Formula & Symmetry & Case & lab value & Method & Remark & Result \\
\hline
platinum diselenide (PtSe$_2$) & - & two-dimensional structure, using the PtS$_2$ cell parameters & - & HSE06@PBE & - & computed E$_g$ 1.5 eV \\
lead(II) sulfide (PbS) & Fm$\bar{3}$m, No. 225 & using the PbSe cell parameters & unstrained PbS (Fm-3m): longitudinal speed of sound 3.75 km/s (298 K), Debye temperature 227 K (200 K, calorimetric); unstrained PbS (NaCl type, Fm-3m): transverse speed of sound 1910 m/s & DFT-PBEsol & - & polycrystalline longitudinal elastic wave velocity v$_l$ 3.256 km/s; transverse wave speed c$_T$ in a polycrystalline solid 1.969 km/s; Debye characteristic temperature from elastic data 212.7 K \\
CoMnPd$_2$ & Pmmm, No. 47 & biaxial ε$_∥$ = +2.4%, (100) plane & - & PET-OMat-S (machine-learned potential) & - & mean atomic volume 15 A^3/atom \\
CdNSbSi & P3m1, No. 156 & - & - & PW91 & - & minimum optical phonon frequency ω$_{min}$ at the Γ point (imaginary modes negative) 66.25 cm⁻¹ \\
CN$_2$Ti$_2$Zr & P3m1, No. 156 & uniaxial strain ∥ [1$\bar{1}$00]: -1% & - & DFT-PBEsol & - & density of states within about 0.2 eV of the Fermi energy 0.368 states/eV per atom; energy difference ΔE with respect to the unstrained lattice 1.496 meV atom⁻¹; applied uniaxial stress (σ > 0 for tension) -4.379 GPa \\
Pb$_3$STe$_2$ & P$\bar{3}$m1, No. 164 & - & - & WC & - & computed E$_g$ 0.6 eV \\
BaTiSi3O9 & P-6c2 & +1% biaxial strain in the (10-10) plane, other dimensions held & - & DFT-r2SCAN & - & ⟨d$_{NN}$⟩ 1.730 Å; shortest Ba–X distance (X in the first shell) 2.797 Å; first-shell Ba bond distance (max.) 2.813 Å \\
Cs$_2$CuI$_6$Sc & Fm$\bar{3}$m, No. 225 & - & - & WC & doubtful: it includes the strain energy of another functional's geometry & formation energy -1.4 eV per atom \\
Na3Ag2CoO4 & Pmn2_1 & - & - & PBE+U & - & mean atomic volume 14 A^3/atom \\
CdIn$_2$O$_6$Sn & P$\bar{6}$m2, No. 187 & - & - & DFT-PBEsol & doubtful: it includes the strain energy of another functional's geometry & formation energy -1.3 eV per atom \\
BiSbSeTe$_2$ & - & two-dimensional structure, +4% in-plane biaxial strain & - & DFT-PBEsol & - & energy difference ΔE with respect to the unstrained lattice 22.24 meV atom⁻¹; avg. in-plane σ$_{2D}$ (tension > 0) 2.792 N/m \\
PSe$_4$V & P$\bar{6}$m2, No. 187 & - & - & DFT (LDA) & doubtful: it includes the strain energy of another functional's geometry & formation energy -0.3 eV per atom \\
hafnium titanate (HfTiO$_4$) & I$\bar{4}$m2, No. 119 & uniaxial strain ∥ [001]: +2% & - & DFT-PBEsol & - & mean atomic volume 13 A^3/atom \\
LiO$_6$Pb$_2$Re & Fm$\bar{3}$m, No. 225 & - & - & mBJ & - & computed E$_g$ 1.9 eV \\
CoPt3Ni2Si3 & P3m1 & - & - & DFT-r2SCAN & - & computed E$_g$ 0.0 eV \\
zirconium germanate (ZrGeO$_4$) & I$\bar{4}$m2, No. 119 & - & - & DFT-PBE & - & density 4.916 g/cm^3; ⟨d$_{NN}$⟩ 1.952 Å; lattice constant a 3.859 Å; c-axis lattice parameter 10.34 Å; mean distance between the zirconium site and the 6 closest atoms 2.091 Å \\
CdI2-type hafnium diselenide & - & - & - & optB88-vdW & - & bulk modulus K 34 GPa \\
SSe$_3$Sn$_2$ & C2/m, No. 12 & biaxial ε$_∥$ = +2%, (100) plane & - & PBE+D3(BJ) & - & mean atomic volume 25 A^3/atom \\
magnesium oxide (MgO) & - & - & longitudinal speed of sound 9.67 km/s (rock salt, 300 K, Hill average of single-crystal constants, ultrasonic pulse), transverse speed of sound 5.968 km/s (polycrystal, 99.95% dense, 295 K, ultrasonic interferometry), Debye temperature 942 K (periclase) & MACE-MPA-0 (machine-learned potential) & - & polycrystalline longitudinal elastic wave velocity v$_l$ 9.299 km/s; transverse wave speed c$_T$ in a polycrystalline solid 5.739 km/s; Debye characteristic temperature from elastic data 885.6 K \\
CsZnBr3 & P6_3/mmc & - & - & PET-OMat-S (machine-learned potential) & - & polycrystalline shear modulus in the Voigt-Reuss-Hill approximation 4.00 GPa; polycrystalline Young's modulus (Hill) 10.76 GPa; elastic constant C$_{11}$ 18.62 GPa; elastic constant C$_{12}$ 7.60 GPa; elastic constant C$_{13}$ 4.23 GPa; elastic constant C$_{33}$ 36.89 GPa \\
MoNa$_2$O$_6$Sn & R$\bar{3}$, No. 148 & - & - & DFT-PBEsol & - & m$_h$* (harmonic average over directions) 3.078 mₑ; polycrystalline shear modulus in the Voigt-Reuss-Hill approximation 47.54 GPa; polycrystalline Young's modulus (Hill) 128.0 GPa; elastic constant C$_{11}$ 250.4 GPa; elastic constant C$_{12}$ 89.22 GPa \\
CdMg3Se2Te2 & Pm & - & - & DFT-PBEsol & - & formation energy -0.8 eV per atom \\
GeSSe & P3m1, No. 156 & - & - & rev-vdW-DF2 & - & formation energy -0.2 eV per atom \\
Be$_2$PtRu & P4/mmm, No. 123 & - & - & r2SCAN+rVV10 & - & density of states within about 0.2 eV of the Fermi energy 0.575 states/eV per atom; mean Fermi velocity ⟨v$_F$⟩ 5.142 10⁵ m/s \\
C$_2$MgSc$_2$ & P$\bar{6}$m2, No. 187 & - & - & AM05 & - & minimum optical phonon frequency ω$_{min}$ at the Γ point (imaginary modes negative) 109.0 cm⁻¹ \\
Hf$_3$S$_4$Se$_4$Zr & P3m1, No. 156 & - & - & PBE+D3(BJ) & - & mean atomic volume 23 A^3/atom \\
BiILaNa & P4/mmm, No. 123 & - & - & DFT-PBE & - & formation energy -1.1 eV per atom \\
InGaSb2 & Cm & +2.4% biaxial strain in the (100) plane, other dimensions held & - & PET-OMAD-S (machine-learned potential) & - & energy difference ΔE with respect to the unstrained lattice 11.67 meV atom⁻¹; mean in-plane stress σ$_∥$ (positive = tensile) 2.345 GPa \\
Co$_3$Fe$_3$Ni$_5$Pt & Pm, No. 6 & uniaxial strain ∥ [001]: +2.4% & - & DFT (LDA) & - & density of states within about 0.4 eV of the Fermi energy 0.905 states/eV per atom; spin polarization near the Fermi level -40.79 %; maximum local spin moment 2.774 Bohr magnetons \\
HgSeTeZn & P3m1, No. 156 & - & - & DFT-PBEsol & - & formation energy -0.3 eV per atom \\
wurtzite CuCl & P63mc & +1.5% biaxial strain in the (0001) plane & unstrained CuCl (P63mc): volume 21.25 Å³/atom (diffraction) & PET-OMat-S (machine-learned potential) & - & mean atomic volume 20 A^3/atom \\
14H-silicon carbide & - & biaxial ε$_∥$ = +1.5%, (10$\bar{1}$0) plane & - & DFT-r2SCAN & doubtful & energy difference ΔE with respect to the unstrained lattice 8.042 meV atom⁻¹ \\